{"formula": "NaAlSe₂", "sg": "R3m, #160", "xc": "PET-OMat-S (machine-learned potential)", "remark": "without LO-TO splitting", "ω_max(Γ) [1/cm]": 368}
{"formula": "CaB₂SnO₆", "sg": "R-3c, #167", "xc": "hybrid DFT (HSE06)", "atomic volume [Å³ per atom]": 11.1, "measured": "CaB2SnO6 (R-3): volume = 10.96 Å³/atom (diffraction)"}
{"formula": "TbSc₄", "sg": "Fmmm, #69", "xc": "DFT (PBEsol)", "magnetic moment per atom [μB/atom]": 0.00}
{"formula": "CoP", "sg": "I4₁md, #109", "xc": "CHGNet 0.3.0 (machine-learned potential)", "remark": "doubtful: it relaxed to a cell whose proportions differ from the given one's by over 8%", "softest optical mode frequency at q = 0 (negative if unstable) [1/cm]": -34.06}
{"formula": "Zr₃TiTa₄Si₄", "sg": "Amm2, #38", "xc": "TM", "remark": "doubtful: it includes the strain energy of another functional's geometry", "mixing enthalpy with respect to I4/mmm ZrTaSi and I4/mmm TiTaSi [meV/atom]": 13.13}
{"formula": "Sc2SnP", "sg": "R-3m", "xc": "SevenNet-0 (machine-learned potential)", "remark": "without LO-TO splitting", "ω_max(Γ) [1/cm]": 300}
{"formula": "Mo₃Nb", "sg": "Cmcm, #63", "xc": "optB86b-vdW", "mean density of states in a window of roughly ±0.2 eV centred on EF [states/eV per atom]": 0.479}
{"formula": "BaSr₄N₂Te₂", "sg": "C2/m, #12", "xc": "MACE-MPA-0 (machine-learned potential)", "softest optical mode frequency at q = 0 (negative if unstable) [1/cm]": 48.15}
{"formula": "AlGe2Sb", "sg": "I-42d", "case": "+1.6% biaxial strain in the (001) plane, other dimensions held", "xc": "hybrid DFT (HSE06)", "theoretical E_gap [eV]": 0.63}
{"formula": "NaZnAsO₄", "sg": "I-4, #82", "xc": "WC", "atomic volume [Å³ per atom]": 14.9}
{"formula": "Sr₂LuWO₆", "sg": "C2/m, #12", "xc": "MS1", "remark": "doubtful: it includes the strain energy of another functional's geometry", "formation energy from the elements [eV atom⁻¹]": -2.91}
{"formula": "KGeO₆I", "sg": "P312, #149", "case": "-1.2% strain applied along the [1-100] axis", "xc": "DFT (r2SCAN)", "lattice parameter along the a axis [Å]": 4.989, "c-axis lattice parameter [Å]": 6.063, "volumetric mass density [g/cm3]": 4.215, "average nearest-neighbor distance [Å]": 1.984, "minimum first-shell coordination distance d_min of Ge [Å]": 1.897, "longest Ge–neighbour distance in the first coordination sphere [Å]": 1.910}